## indium gallium aluminum phosphide (In3Ga2AlP6) (P3m1, no. 156), silicon dopant on a gallium site (site 1 of 2), site fraction 1/6
PBE results
remark: doubtful: the moment doesn't fit the electron count, so bands are partly filled on this k-mesh
net spin magnetic moment per cell: 0.556 μB
maximum spin magnetic moment on a single atom: 0.045 μB

## ruthenium nickel germanide (RuNiGe2) (Pmn2_1, no. 31), (100) surface plane, 6.3 Å thick layer
LDA results
electron work function: 4.83 eV

## intermetallic Ta3Nb3Fe7 (R3m, no. 160)
PBE results
mean density of states in a window of roughly ±0.4 eV centred on EF: 1.057 states/eV per atom
spin polarisation in the vicinity of the Fermi level: -6.36 %
maximum spin magnetic moment on a single atom: 1.433 μB

## cobalt gold silicide (CoAuSi2) (Pmc2_1, no. 26)
PBE results
volume per atom: 14.2 Å³/atom

## Ge3Sn (P2_1/m, no. 11)
PBEsol results
volume per atom: 25.7 Å³/atom

## LiScS2 (R-3m), (11-20) surface, 7.4 Å film
optB88-vdW results
CBM depth below vacuum: 3.58 eV

## HfSnSe4 (C2)
PBEsol results
calculated bandgap energy: 0.86 eV

## lead zirconate titanate 50/50 (Amm2, no. 38)
PBEsol results
heat of formation: -2.44 eV atom⁻¹

## orthorhombic germanium(II) selenide, nanosheet, 3-layer
HSE06@PBE results
calculated bandgap energy: 1.38 eV
expt.: GeSe (Pnma): band gap = 1.26 eV (nanostructure, 4 layers, diffuse reflectance)

## CuInSe2 (R3m), (11-20) surface, 4.1 Å film
r²SCAN results
remark: doubtful: it includes the strain energy of another functional's geometry
surface energy per unit area: 0.28 J/m^2

## intermetallic RuCuAl2(110) surface (P4/mmm, no. 123), 6.4 Å thick layer
LDA results
electron work function: 4.86 eV

## C (I41/amd), neutral C vacancy, under -1% of biaxial strain in the (001) plane, 32-atom cell
r²SCAN results
net spin magnetic moment per cell: 2 μB
maximum spin magnetic moment on a single atom: 0.288 μB

## sodium indium gallium oxide (NaIn2Ga3O6), nanosheet
PBEsol results
remark: doubtful
electron work function: 4.23 eV

## A-gadolinium sesquioxide(0001) surface, 5.8 Å thick layer
r²SCAN results
CBM depth below vacuum: 2.33 eV
expt.: Gd2O3 (Ia-3): electron affinity = 2.5 eV

## TiBr2Cl2 (C2, no. 5)
PBE+D3(BJ) results
mixing energy relative to TiCl4 and TiBr4 in the C2/c structure: 2.924 meV per atom

## intermetallic TiWAl6 (Cmmm, no. 65)
PBEsol results
mean density of states in a window of roughly ±0.4 eV centred on EF: 0.280 states/eV per atom